Calculated properties

Experiment gives unstrained Si3N4 (P31c) an optical gap of 5.6 eV (powder, diffuse reflectance edge). alpha-Si3N4 (P31c) (-0.5% biaxial strain in the (11-20) plane) was studied in GFN1-xTB (tight binding), where its theoretical bandgap energy equals 4.7 eV.

FeSrNO2 (#123) was studied in DFT-r2SCAN, where its total magnetic moment per atom equals 0.5 μB/atom.

Within DFT-PBE, AlGaO3 (#155) is found to have an E_f of -2.4 eV/atom.

SnSiO4 (#216) (at 5 GPa) was studied in B3LYP, where its theoretical bandgap energy equals 5.3 eV.

Within DFT-PBE, NiAs-type MgSe (P63/mmc) is found to have a total energy per atom referenced to the zinc-blende (B3) structure of -4.75 meV atom⁻¹.

Rb5PBr2 (#123) was studied in PBE+D3, where its electron effective mass equals 0.25 m_0.

Within DFT-r2SCAN, Ru5Ir (P-6m2) (+2.4% uniaxial strain along [1-100], other dimensions held) (remark: doubtful: the k-mesh, or the interpolation on it, may be too coarse) is found to have an electronic density of states near the Fermi level (within about 0.2 eV) of 0.790 states/eV per atom.

Within PET-OMat-S (machine-learned potential), Cd3ZnN (Pm-3m) is found to have an E_f of 0.5 eV/atom.